[DFT-HSE06] NiGeF₄ (Pmn2₁): maximum site-projected spin moment = 1.797 μ_B
[PET-OMat-S (machine-learned potential)] CdS (R3m): volume = 26.2 A^3/atom; vs lab value: CdS (F-43m): volume = 24.81 Å³/atom (diffraction)
[DFT-r2SCAN] NaCrHfTe₄ (Cm): calculated bandgap energy = 0.28 eV
[DFT-HSE06] Ba₂ZrGeO₆ (P4/mmm): volume = 13.2 A^3/atom
[PET-OMat-S (machine-learned potential)] Fe₄Ag₃Pt₂ (Imm2): volume = 14.8 A^3/atom
[rev-vdW-DF2] Ag2SnCl6 (R-3), -1% biaxial strain in the (0001) plane: calculated smallest direct gap = 1.609 eV
[PET-MAD-S 1.6+D3(BJ) (machine-learned potential)] C₈H₁₆N₂O₈S₂ (P1̄), ε_[001] = -1.5%, uniaxial: volume = 8.8 A^3/atom; vs lab value: unstrained C8H16N2O8S2 (P-1): volume = 9.32 Å³/atom (295 K, diffraction)
[DFT-r2SCAN] SrZnGeSe4 (Ama2): volume = 27.2 A^3/atom